First-principles data

formula, space group, system, theory, remark, result, measured
ReTe2Cl12, "P-1, no. 2", under uniaxial strain of +2.4% in the [001] direction, B1WC, -, computed band gap E_g 2.08 eV, -
Sb4Te4Se3S, P1, -2% uniaxial strain along [010], GGA-PBEsol, -, distance from Se to its farthest first-shell neighbor 2.906 Å; average transverse strain 0.269 %, -
V4TaC5, "I4/m, no. 87", -, PET-OMat-S (machine-learned potential), -, lowest Γ-point phonon frequency excluding acoustic modes (imaginary reported as negative) 175.4 cm^-1, -
Sr2Cu2CoO2Se2, "I4/mmm, no. 139", -, GGA-PBEsol, -, unit cell dimension a 3.884 Å; c-axis length 19.18 Å; crystal density 6.327 g/cc; average nearest-neighbor distance 2.322 Å, "a = 4.049, c = 18.357 Å (powder X-ray diffraction)"
Y3GaO6, "Cmc2_1, no. 36", +1% biaxial strain parallel to (001), r²SCAN, -, volume 13.5 Å3/atom, -
Ga2AlN2P, "Imm2, no. 44", -, PET-MAD-S 1.6 (machine-learned potential), without LO-TO splitting, ω_max(Γ) 664 cm^-1, -
FeS (iron monosulfide), "P-6m2, no. 187", -, GGA-PBEsol, not the ground state, magnetization M 1.13 μ_B/atom, -
Mn4PtPd2Ni3, "P4mm, no. 99", -, HSE, doubtful: it relaxed to a cell whose proportions differ from the given one's by over 8%, electronic density of states near the Fermi level (within about 0.2 eV) 0.234 states/eV per atom; spin polarization near the Fermi level 1.77 %; largest atomic spin magnetic moment 4.254 μB, -
Cr3Si-type Nb3Pt, -, -1% biaxial strain parallel to (110), HSE12s, -, computed band gap E_g 0.00 eV, "unstrained Nb3Pt (A15, Pm-3n): band gap 0 eV (a metal, no gap)"
Ti3FeCu, Fmmm, -, GGA-PBEsol, -, electronic density of states near the Fermi level (within about 0.2 eV) 1.094 states/eV per atom, -
ScPt6Cd, P4/mmm, on the lattice of ScPt6Zn, WC, -, electronic density of states near the Fermi level (within about 0.2 eV) 0.802 states/eV per atom, -
LiNbPt2, "P4/mmm, no. 123", -, r²SCAN, -, electronic density of states near the Fermi level (within about 0.2 eV) 0.589 states/eV per atom, -
ZrRuSi, P-62m, -, GGA-PBEsol, -, ΔH_f -0.98 eV/atom, -
Pt3Pd2In, "Fddd, no. 70", -, DFT-LDA, -, electronic density of states near the Fermi level (within about 0.4 eV) 0.852 states/eV per atom, -
Ti2ZrMoTe8, P2/m, -, r2SCAN+rVV10, doubtful; without LO-TO splitting, ω_max(Γ) 260 cm^-1, -
ordered Mg0.25Hg0.75S0.25Te0.75, "Pmm2, no. 25", -, r²SCAN, -, crystal density 6.737 g/cc; average nearest-neighbor distance 2.692 Å; unit cell dimension a 4.495 Å; b-axis length 9.019 Å; c-axis length 6.329 Å; ⟨d⟩ from the Mg site to its 4 NNs 2.664 Å, -
Sc2FeCo3, "R-3m, no. 166", "under biaxial strain of +1.6% in the (0001) plane, other dimensions fixed", WC, -, magnetization M 0.66 μ_B/atom, -
Hf4TiBN4, "I4/m, no. 87", -, revTPSS, -, computed band gap E_g 0.00 eV, -
ordered Cu2Si0.25Ge0.75S3, "P1, no. 1", -, GGA-PBEsol, -, reciprocal of the direction-averaged inverse hole effective mass 0.358 mₑ, -
BaMg2Si2O7, "C2/c, no. 15", +1.5% biaxial strain parallel to (001), rigid-ion Morse (force field), -, volume 13.6 Å3/atom, unstrained BaMg2Si2O7 (C2/c): volume 13.19 Å³/atom (diffraction)
Mn7Ga, I4/mmm, -, BLYP, -, magnetization M 0.31 μ_B/atom, -
Cr3Pt2Pd5, P4/mmm, -, GGA-PBEsol, -, magnetization M 0.17 μ_B/atom, -
MgCoPt2B, "P4/mmm, no. 123", -, DFT-LDA, doubtful: the cell is unstable against strain in DFT, elastic constant C11 420.1 GPa; elastic constant C12 109.2 GPa; elastic constant C13 108.1 GPa; elastic constant C33 357.9 GPa; elastic constant C44 69.50 GPa, -
Sc2Al3SiGe, "P-1, no. 2", -, r²SCAN, -, electronic density of states near the Fermi level (within about 0.4 eV) 0.288 states/eV per atom, -